Computed values

PBE+D3(BJ) run on K2MgH2F2 (001) (space group I4/mmm), 19.9 Å thin film (remark: doubtful) finished: calculated energy band gap = 4.74 eV
PBEsol0 run on In6As3Sb2P (space group P31m) finished: calculated energy band gap = 0.93 eV
HSE run on ordered AlP0.2As0.8 (100) (space group I-4m2), 4.0 Å thin film finished: calculated energy band gap = 2.68 eV
HSE06@PBE run on Rb2S3 (100) (space group Cmc21), 11.3 Å thin film finished: calculated energy band gap = 2.41 eV
r²SCAN run on W3SiGe5 (space group Fmm2), (010) surface, 21.2 Å film finished: calculated energy band gap = 0.00 eV
HSE06@PBE run on corundum-type In2O3 (0001) (space group R-3c), 4.9 Å thin film finished: calculated energy band gap = 2.60 eV; vs experiment: bulk In2O3 (corundum (α), R-3c): optical gap = 3.7 eV
r²SCAN run on hcp Ni (0001) (space group P63/mmc), 18.1 Å thin film finished: calculated energy band gap = 0.00 eV; vs experiment: bulk Ni (Fm-3m): band gap = 0 eV (a metal, no gap)
HSE03 run on NiBr2 (space group R-3m) finished: calculated energy band gap = 2.92 eV; vs experiment: band gap = 3.5 eV (single crystal, 100 K, photoconductivity)
LDA+SOC run on CdI2-type HfSe2, freestanding sheet, number of layers: 1 finished: calculated energy band gap = 0.32 eV; vs experiment: bulk HfSe2 (P-3m1): band gap = 1.13 eV
GGA-PBE run on monoclinic ZrO2 (010) (space group P21/c), 7.9 Å thin film finished: calculated energy band gap = 2.04 eV; vs experiment: bulk ZrO2 (P21/c): band gap = 5.5 eV
HSE run on ordered Cd0.5Hg0.5S, slab cut parallel to the (11-20) plane, around 8 angstroms thick, outermost sulfur swapped out for selenium finished: calculated energy band gap = 2.23 eV
PBE0@PBE run on ordered Mg0.5Cd0.25Zn0.25O (11-20) (space group P3m1), 4.9 Å thin film finished: calculated energy band gap = 4.18 eV
GW (G₀W₀@PBE) run on ordered Sn0.25Si0.5Ge0.25O2 (space group P-1) finished: calculated energy band gap = 4.69 eV
revPBE run on face-centered tetragonal In finished: calculated energy band gap = 0.00 eV; vs experiment: band gap = 0 eV (a metal, no gap)
r²SCAN run on rock-salt LaAs (remark: doubtful: so small a gap may close between the k-points) finished: calculated energy band gap = 0.07 eV
GGA-PBEsol run on NaTlGeF6 (space group F-43m) finished: calculated energy band gap = 5.08 eV
LDA run on 2H-SnS2 (space group P-3m1), sheet, 2 layers finished: calculated energy band gap = 1.43 eV; vs experiment: SnS2 (P-3m1): band gap = 2.27 eV (monolayer)
MS2 run on TiSiC2 (space group P3m1) finished: calculated energy band gap = 1.29 eV
GGA-PBE run on CrTaC2 (space group P-6) finished: calculated energy band gap = 0.00 eV
HSE06@PBE run on InCl (001) (space group Cmcm), 20.3 Å thin film finished: calculated energy band gap = 2.08 eV
GGA-PBE run on Mg2SnSiN4 (space group I-4), (100) surface, 11.8 Å film finished: calculated energy band gap = 0.22 eV
GW (G₀W₀@PBEsol) run on diamond cubic Si finished: calculated energy band gap = 1.07 eV; vs experiment: band gap = 1.1 eV (crystalline)
GGA-PBE run on Bi2Sb2Te5Se (space group Cm) finished: calculated energy band gap = 0.44 eV
GGA-PBEsol run on Pt6GaSn (space group P4/mmm) finished: calculated energy band gap = 0.00 eV